| formula | space group | case | experiment | functional | remark | result |
|---|---|---|---|---|---|---|
| Ti₆PdIn | Pm3̄ | - | - | r2SCAN-L | - | density of states within about 0.4 eV of the Fermi level 1.296 states/eV per atom |
| Cs₃FeBr₅ | I4/mcm | Te-on-Br substitution (TeBr) (next to 1 Fe), 1/20 substitution | - | DFT-r2SCAN | - | net spin moment of the cell 17 μB; largest spin moment on one atom 3.708 μB |
| LaPt₂Ga | Pnma | Al-on-Pt substitution (AlPt) (5-fold site), 1/16 substitution | - | DFT-PBEsol | - | density of states within about 0.4 eV of the Fermi level 0.538 states/eV per atom |
| Tl2GeSe3 | P-1 | V substituting for Ge, 1 in 6 | - | DFT-r2SCAN | - | net spin moment of the cell 1 μB; largest spin moment on one atom 1.032 μB |
| CoNiCu₂ | R3m | - | - | PET-OMat-S (machine-learned potential) | - | lowest optical phonon at the zone centre (negative if imaginary) 87.61 cm⁻¹ |
| Ti₂TaAl₉ | Fmmm | neutral Ti vacancy (VTi), 36-atom supercell, referenced to the pure elements | - | DFT-PBEsol | - | formation energy 2.39 eV |
| YNi₃Cu₂ | P6/mmm | - | - | DFT (LDA) | - | density of states within about 0.4 eV of the Fermi level 0.752 states/eV per atom |
| La₂ZnPtO₆ | R3̄ | neutral La vacancy (VLa), 30-atom supercell, referenced to the pure elements | - | DFT-PBEsol | - | formation energy 10.55 eV |
| Y₄Ni₂InSn₄ | P1̄ | neutral Sn vacancy (VSn) (3-fold site), 33-atom supercell, referenced to the pure elements | - | PET-OMAD-S (machine-learned potential) | - | formation energy 2.83 eV |
| Mg₂PdAl | P6₃/mmc | - | - | r2SCAN+SOC | - | density of states within about 0.2 eV of the Fermi level 0.301 states/eV per atom |
| Ag₃AuSn₂Ti₂Te₈ | C2 | - | - | r2SCAN+D3(BJ) | - | volume 32.5 Å³/atom |
| orthorhombic Cu₂MnGeS₄ | - | - | ordered moment = 4.3 μB (for Mn, neutron diffraction) | vdW-DF | - | largest spin moment on one atom 4.287 μB |
| Nb₄VIr₅ | P4/mmm | - | - | r2SCAN+SOC | - | density of states within about 0.2 eV of the Fermi level 0.877 states/eV per atom |
| AsSBr | P2₁/m | two-dimensional (2D) nanosheet, 3 monolayers | - | DFT (LDA) | - | ionization potential 6.33 eV |
| Sc₃InS₆ | R3 | - | - | HISS | - | theoretical widest gap near the Fermi level 2.883 eV; theoretical gap between filled and empty levels 2.883 eV |
| ordered Ba₀.₇₅Sr₀.₂₅Mg | P4/mmm | neutral Ba on the Mg site (BaMg) (14-fold site), 32-atom host supercell | - | DFT-PBEsol | - | density of states within about 0.4 eV of the Fermi level 0.996 states/eV per atom |
| (1 1 0)-oriented Pb₃Sn₂SeTe₄ surface | I4/mmm | film 9.5 angstroms in thickness | - | r2SCAN+rVV10 | - | ionization potential 4.39 eV |
| (1 0 0)-oriented FeRh₂Co surface | I4̄m2 | film 7.3 angstroms in thickness | - | DFT-HSE06 | doubtful: it includes the strain energy of another functional's geometry | surface energy 2.04 J/m2 |
| Ti2VSn | - | (110) film, about 12 Å thick (on the ordered crystal's own axes), with Pb for the outermost Sn | - | DFT (LDA) | - | magnetic moment 0.01 μB/atom |
| (1 0 1)-oriented Cr₃Mn₄ surface | I4/mmm | film 8.2 angstroms in thickness | - | DFT-r2SCAN | - | density of states within about 0.2 eV of the Fermi level 1.185 states/eV per atom |
| (1 0 0)-oriented ThCuPO surface | P4/nmm | film 7.7 angstroms in thickness | - | r2SCAN+D4 | - | theoretical band gap 0.17 eV |
| BaAu₃Si | I4mm | Pt-on-Au substitution (PtAu) (9-fold site), 1/15 substitution | - | PET-OMat-S (machine-learned potential) | - | substitution energy -0.24 eV |
| Pd₂NiIn₃ | P4/mmm | - | - | r2SCAN-L | - | density of states within about 0.4 eV of the Fermi level 0.385 states/eV per atom |
| (0 0 1)-oriented PtCuZn₃ surface | C2/c | film 8.7 angstroms in thickness | - | r2SCAN+SOC | - | work function 4.77 eV |